We ran hybrid DFT (HSE06) on Zn₂Ni₆C in Fm3̄m and found that its Poisson's ratio (Hill average) is 0.308, its longitudinal speed of sound in a polycrystal is 5.942 km/s, its transverse speed of sound in a polycrystal is 3.128 km/s and its elastic Debye temperature is 474.9 K.

We ran hybrid DFT (HSE06) on Ca₂NF (calcium nitride fluoride) in Fd3̄m and found that its Poisson's ratio (Hill average) is 0.238, its longitudinal speed of sound in a polycrystal is 6.679 km/s, its transverse speed of sound in a polycrystal is 3.916 km/s and its elastic Debye temperature is 518.8 K.

We ran DFT-PBEsol on SnV₃N in Pm3̄m and found that its Poisson's ratio (Hill average) is 0.314, its longitudinal speed of sound in a polycrystal is 6.740 km/s, its transverse speed of sound in a polycrystal is 3.509 km/s and its elastic Debye temperature is 501.8 K.

When PdCo₃Nb₂ in C2 is calculated with DFT-PBEsol, the Poisson's ratio (Hill average) is 0.362, the longitudinal speed of sound in a polycrystal is 5.527 km/s, the transverse speed of sound in a polycrystal is 2.567 km/s and the elastic Debye temperature is 363.5 K.

When La2CuSi in Amm2 is calculated with DFT-PBEsol, the Poisson's ratio (Hill average) is 0.344, the longitudinal speed of sound in a polycrystal is 3.508 km/s, the transverse speed of sound in a polycrystal is 1.709 km/s and the elastic Debye temperature is 197.9 K.

We ran DFT-PBEsol on AuSr₂Ge in Amm2 and found that its Poisson's ratio (Hill average) is 0.301, its longitudinal speed of sound in a polycrystal is 3.213 km/s, its transverse speed of sound in a polycrystal is 1.714 km/s and its elastic Debye temperature is 186.1 K.

When SrGeCl6 in Fm-3m is calculated with DFT-PBEsol, the Poisson's ratio (Hill average) is 0.352.

When InPtV₆ in Pm3̄ is calculated with DFT-PBEsol, the Poisson's ratio (Hill average) is 0.313, the longitudinal speed of sound in a polycrystal is 5.888 km/s, the transverse speed of sound in a polycrystal is 3.075 km/s and the elastic Debye temperature is 424.5 K.

We ran hybrid DFT (HSE06) on Hf₈CN in Fm3̄m and found that its Poisson's ratio (Hill average) is 0.278, its longitudinal speed of sound in a polycrystal is 4.306 km/s, its transverse speed of sound in a polycrystal is 2.389 km/s and its elastic Debye temperature is 298.3 K.

When AuMgSb in F4̄3m is calculated with DFT (r2SCAN), the Poisson's ratio (Hill average) is 0.340, the longitudinal speed of sound in a polycrystal is 3.750 km/s, the transverse speed of sound in a polycrystal is 1.849 km/s and the elastic Debye temperature is 218.6 K.

We ran DFT-PBEsol on MoWSiN in Pmm2 and found that its Poisson's ratio (Hill average) is 0.336, its longitudinal speed of sound in a polycrystal is 6.148 km/s, its transverse speed of sound in a polycrystal is 3.053 km/s and its elastic Debye temperature is 438.5 K.

We ran DFT-PBEsol on PtRuMoTi in Pmmm and found that its Poisson's ratio (Hill average) is 0.322, its longitudinal speed of sound in a polycrystal is 5.663 km/s, its transverse speed of sound in a polycrystal is 2.904 km/s and its elastic Debye temperature is 396.2 K.

When A15 Mo₃Ge is calculated with DFT-PBEsol, the Poisson's ratio (Hill average) is 0.284, the longitudinal speed of sound in a polycrystal is 6.526 km/s, the transverse speed of sound in a polycrystal is 3.582 km/s and the elastic Debye temperature is 485.0 K. In experiments on it, the Debye temperature is 510 K (polycrystal, calorimetric, low-temperature specific heat).

We ran DFT-PBEsol on MoCaSe₄ in I4₁/a and found that its Poisson's ratio (Hill average) is 0.401, its longitudinal speed of sound in a polycrystal is 3.190 km/s, its transverse speed of sound in a polycrystal is 1.297 km/s and its elastic Debye temperature is 146.6 K.

When Cu3AsSe4 in P-43m is calculated with DFT-PBEsol, the Poisson's ratio (Hill average) is 0.390, the longitudinal speed of sound in a polycrystal is 4.196 km/s, the transverse speed of sound in a polycrystal is 1.780 km/s and the elastic Debye temperature is 215.4 K. In the lab, Cu3AsSe4 (I-42m) shows a longitudinal speed of sound of 3.5 km/s (298 K, ultrasound) and a transverse speed of sound of 2.1 km/s (298 K, ultrasound). In the lab, Cu3AsSe4 (sphalerite, F-43m) shows a Debye temperature of 169 K.

When InAgPdCo in Pmmm is calculated with DFT-PBEsol (remark: doubtful: it relaxed to a cell whose proportions differ from the given one's by over 8%), the Poisson's ratio (Hill average) is 0.355, the longitudinal speed of sound in a polycrystal is 4.457 km/s, the transverse speed of sound in a polycrystal is 2.115 km/s and the elastic Debye temperature is 285.5 K.

We ran DFT-PBEsol on AlY₃N in Pm3̄m and found that its Poisson's ratio (Hill average) is 0.200, its longitudinal speed of sound in a polycrystal is 6.265 km/s, its transverse speed of sound in a polycrystal is 3.838 km/s and its elastic Debye temperature is 456.6 K.

When MgZnRb2F6 in Fm-3m is calculated with DFT-PBEsol, the Poisson's ratio (Hill average) is 0.271, the longitudinal speed of sound in a polycrystal is 5.311 km/s, the transverse speed of sound in a polycrystal is 2.978 km/s and the elastic Debye temperature is 413.3 K.

When MgGa2Se4 in Fd-3m is calculated with AM05, the Poisson's ratio (Hill average) is 0.347.

When Co₂MoTi in Cmmm is calculated with DFT-PBEsol, the Poisson's ratio (Hill average) is 0.368, the longitudinal speed of sound in a polycrystal is 6.136 km/s, the transverse speed of sound in a polycrystal is 2.808 km/s and the elastic Debye temperature is 405.8 K.

When Ag₃PS₄ (silver tetrathiophosphate) in P4̄3m is calculated with BLYP, the Poisson's ratio (Hill average) is 0.371, the longitudinal speed of sound in a polycrystal is 3.670 km/s, the transverse speed of sound in a polycrystal is 1.660 km/s and the elastic Debye temperature is 191.8 K.

When ZnLi₂Au in F4̄3m is calculated with DFT-PBEsol, the Poisson's ratio (Hill average) is 0.348, the elastic constant C11 is 117.3 GPa, the elastic constant C12 is 19.53 GPa, the elastic constant C13 is 62.61 GPa, the elastic constant C33 is 74.76 GPa and the elastic constant C44 is 48.74 GPa.

We ran DFT-PBEsol on Na₃AsSe₄ in I4̄3m (remark: doubtful: two programs disagree under PBEsol) and found that its Poisson's ratio (Hill average) is 0.400, its transverse speed of sound in a polycrystal is 1.116 km/s and its elastic Debye temperature is 130.2 K.

When NiRu₃ in Pmm2 is calculated with DFT-PBEsol, the Poisson's ratio (Hill average) is 0.292, the longitudinal speed of sound in a polycrystal is 6.637 km/s, the transverse speed of sound in a polycrystal is 3.597 km/s and the elastic Debye temperature is 512.3 K.